DFT results

* rhombohedral Li2CdZnP2 (lithium cadmium zinc phosphide) in R3m, uniaxial strain ε = -3% along [1-100]: HSE06@PBE theoretical VBM–CBM gap 1.6 eV
* trigonal W2Re2SSe7 in P3m1, lattice parameters set to W2Sn2SSe7 values: DFT (LDA) density of states within about 0.4 eV of the Fermi energy 0.403 states/eV per atom
* α-NaN3: GW (G₀W₀@PBE) theoretical VBM–CBM gap 7.6 eV
* LiZnN in P42/mmc: DFT (PBE) volume per atom 10 A^3/atom [measured: LiZnN (F-43m): volume 9.67 Å³/atom (diffraction)]
* fcc Ni: DFT (PBEsol) stiffness matrix element C12 183.8 GPa, stiffness matrix element C44 147.8 GPa, largest on-site spin moment 0.606 μ_B [measured: C12 154.9 GPa (single crystal, 300 K), C44 118.5 GPa (298 K), ordered moment 0.6 μB (fcc, for Ni, 0 K, neutron diffraction)]
* tetragonal PbSrSn2O6 (lead strontium tin oxide) in P4/mmm: DFT (LDA) (remark: doubtful) harmonic average of the effective mass of holes over crystal directions 1.311 m0
* cubic YFeO3 (yttrium iron oxide) in Pm-3m: DFT (PBE) (remark: doubtful: it includes the strain energy of another functional's geometry) enthalpy of formation -2.2 eV per atom
* hexagonal LiMg intermetallic in P-6m2, lattice parameters set to LiCd values: DFT (PBEsol) density of states within about 0.2 eV of the Fermi energy 0.484 states/eV per atom, mean carrier speed at the Fermi energy 8.205 10⁵ m/s
* orthorhombic Ti8CN3 in C222: DFT (r2SCAN) first-shell C bond distance (max.) 2.091 Å
* cubic La2RuMnO6 (lanthanum ruthenium manganese oxide) in Fm-3m: DFT (r2SCAN) density of states within about 0.2 eV of the Fermi energy 0.302 states/eV per atom, spin polarisation near the Fermi level -29.30 %, largest on-site spin moment 2.847 μ_B
* monoclinic Cd3SSe2 in Cm, uniaxial strain ε = -1% along [001]: DFT (PBEsol) volume per atom 27 A^3/atom
* MnS in P63/mmc, -3.6% uniaxial strain along [0001]: DFT (r2SCAN) largest on-site spin moment 4.112 μ_B [measured: unstrained MnS (α, Fm-3m): ordered moment 5 μB (for Mn, low temperature, neutron diffraction)]
* tetragonal Fe2Co5 intermetallic in I4/mmm, (001) plane strained biaxially by -0.5%: EAM (force field) volume per atom 11 A^3/atom
* Ba2Zn3As2O2 in I4/mmm: DFT (r2SCAN) volume per atom 19 A^3/atom
* orthorhombic CoNi3Si8 (cobalt nickel silicide) in Cmmm, (001) plane strained biaxially by -0.5%: DFT (PBEsol) density of states within about 0.4 eV of the Fermi energy 0.192 states/eV per atom, strain energy per atom 0.674 meV per atom, direction-averaged in-plane stress σip (positive for tension) -1.654 GPa
* zinc-blende MgTe, at a pressure of 3 GPa: DFT (PBE) volume per atom 32 A^3/atom [measured: MgTe (P63mc) at ambient pressure: volume 32.42 Å³/atom (diffraction)]
* V2CN in P-3m1, +1% uniaxial strain along [0001]: CHGNet 0.3.0 (machine-learned potential) volume per atom 9 A^3/atom
* monoclinic In2GaAlO6 (indium gallium aluminum oxide) in Cm: DFT (PBE) average electron effective mass 0.19 m0
* scheelite-type TlTcO4: SevenNet-0 (machine-learned potential) (remark: without LO-TO splitting) highest optical phonon frequency at Γ 871 cm⁻¹
* cubic La2Ti2O7 (lanthanum titanium oxide) in Fd-3m, lattice parameters set to La2Hf2O7 values: DFT (PBE) theoretical minimum direct energy gap 2.582 eV [measured: unstrained La2Ti2O7 (monoclinic perovskite, P21): band gap 3.8 eV]
* tetragonal MnFeNi6 intermetallic in P4/mmm, (110) plane strained biaxially by +3.6%: DFT (PBEsol) unit-cell edge length a 3.529 Å, lattice parameter c 7.258 Å, theoretical density 8.518 g/cc, mean nearest-neighbour (NN) spacing 2.426 Å, minimum first-shell distance around Ni 2.426 Å, first-shell Ni bond distance (max.) 2.563 Å
* hexagonal CrVS4 (chromium vanadium sulfide) in P-6m2, (0001) plane strained biaxially by +1.5%: DFT (LDA) net magnetization 0.0 μB per atom
* orthorhombic Sn8STe7 in Pmmm, (100) plane strained biaxially by -1%: PET-OMAD-S (machine-learned potential) strain energy per atom 1.605 meV per atom, direction-averaged in-plane stress σip (positive for tension) -0.866 GPa
* GeSi2N4 in P21/m, +0.5% uniaxial strain along [001]: HSE06@PBE theoretical minimum direct energy gap 5.104 eV